Compound & Space group & Case & Functional & Remark & Result & measured \\
\hline
orthorhombic YCuSe$_{2}$ & Pnma, no. 62 & - & PET-OMat-S (machine-learned potential) & - & softest optical mode frequency at q = 0 (negative if unstable) 28.23 cm⁻¹; isotropic average of the lattice thermal conductivity tensor at 300 K 1.002 W m-1 K-1; average lattice thermal conductivity of the isotopically pure crystal at 300 K 1.004 W m-1 K-1 & - \\
Zn7S3Te4 & Imm2 & - & HISS & - & computed direct gap E$_{g}$,dir 1.963 eV & - \\
rhombohedral CS$_{14}$ & R$\bar{3}$m, no. 166 & at 1.5 GPa & r²SCAN+D3(BJ) & - & computed direct gap E$_{g}$,dir 2.631 eV & - \\
orthorhombic BaSr$_{3}$H$_{4}$N$_{4}$ & Imm2, no. 44 & - & TASK & - & m$_{h}$* (harmonic average over directions) 1.132 m_0 & - \\
monoclinic La$_{6}$Sb$_{3}$Se$_{2}$S & C2/m, no. 12 & +1.5% uniaxial strain along [010] & r²SCAN & without LO-TO splitting & top zone-centre optical mode 194 cm⁻¹ & - \\
Nb8Ni3Ru & C2/m & -2% biaxial strain in the (001) plane & HSE & - & computed bandgap energy 0.0 eV & - \\
tetragonal AgGa$_{3}$As$_{2}$Te$_{2}$ & P$\bar{4}$m2, no. 115 & - & r²SCAN & doubtful: the gap is so narrow that the bands may be inverted & m$_{h}$* (harmonic average over directions) 0.087 m_0 & - \\
anatase (TiO$_{2}$) & - & +4.5% shear strain between [001] and [100] & r²SCAN+D3(BJ)-ATM & doubtful: the differences between the cells may be largely numerical noise or rounding & softest optical mode frequency at q = 0 (negative if unstable) 140.5 cm⁻¹ & - \\
cubic LuIrCoIn & F$\bar{4}$3m, no. 216 & - & optB86b-vdW & - & formation energy from the elements -0.4 eV/atom & - \\
monoclinic Rb$_{2}$LiAgThO$_{4}$ & Cm, no. 8 & - & HSE & - & computed bandgap energy 3.7 eV & - \\
trigonal Ga$_{5}$AlPSb$_{5}$ & P3m1, no. 156 & - & PET-OMat-S (machine-learned potential) & - & bulk modulus 47 GPa & - \\
rhombohedral CdZn$_{3}$Se$_{2}$Te$_{2}$ & R3m, no. 160 & +2.25% uniaxial strain along [11-20], other dimensions held & GGA-PBEsol & without LO-TO splitting & top zone-centre optical mode 217 cm⁻¹ & - \\
orthorhombic ZrSnO$_{4}$ & Cmmm, no. 65 & - & r²SCAN & - & direction-averaged optical dielectric constant 4.318; mean long-wavelength refractive index 2.078 & - \\
tetragonal La$_{2}$PdCu & P4/mmm, no. 123 & - & PET-OMat-S (machine-learned potential) & - & Voigt–Reuss–Hill shear modulus 12.20 GPa; Hill-averaged Young's modulus 34.22 GPa; second-order elastic constant C$_{11}$ 79.42 GPa; second-order elastic constant C$_{12}$ 48.07 GPa; second-order elastic constant C$_{13}$ 49.60 GPa; second-order elastic constant C$_{33}$ 71.19 GPa & - \\
monoclinic MgSb$_{2}$F$_{8}$ & C2/m, no. 12 & - & rVV10 & - & formation energy from the elements -2.8 eV/atom & - \\
tetragonal ZrTiV$_{2}$Si$_{2}$ & P4mm, no. 99 & - & WC & - & average DOS within approximately ±0.2 eV of the Fermi level 0.516 states/eV per atom & - \\
Ti3Cr2 & R-3m & on the lattice of Ti3Mo2 & r²SCAN & - & ⟨d$_{NN}$⟩ 2.547 Å; mean bond length between the Cr site and its 8 nearest neighbours 2.692 Å & - \\
orthorhombic ordered Hg$_{0.6}$Zn$_{0.4}$Se & Imm2, no. 44 & - & TASK & - & computed direct gap E$_{g}$,dir 0.774 eV & - \\
trigonal Lu$_{2}$In$_{3}$Ga$_{3}$N$_{8}$ & P3m1, no. 156 & - & HSE & without LO-TO splitting & top zone-centre optical mode 716 cm⁻¹ & - \\
trigonal CaMg$_{2}$P$_{2}$O$_{8}$ & P$\bar{3}$, no. 147 & - & r²SCAN+D4 & doubtful & m$_{h}$* (harmonic average over directions) 4.045 m_0 & - \\
orthorhombic MgPd$_{5}$ & Cmmm, no. 65 & at 1.5 GPa & DFT-LDA & - & computed bandgap energy 0.0 eV & - \\
Sc2CdO4 & R3m & - & r²SCAN+D3(BJ)-ATM & - & formation energy from the elements -3.0 eV/atom & - \\
Nb6InSn & Pm-3 & +2% uniaxial strain along [001] & GGA-PBEsol & - & average DOS within approximately ±0.2 eV of the Fermi level 1.423 states/eV per atom; E(ε) − E(0) 3.275 meV atom⁻¹; longitudinal stress in uniaxial tension (+) or compression (−) 2.915 GPa & - \\
rhombohedral Sb$_{2}$Se$_{3}$ & R$\bar{3}$c, no. 167 & - & r²SCAN & without LO-TO splitting & top zone-centre optical mode 207 cm⁻¹ & Sb2Se3 (Pnma): highest zone-centre phonon 213 cm⁻¹ (at 300 K, by Raman spectroscopy, on a single crystal) \\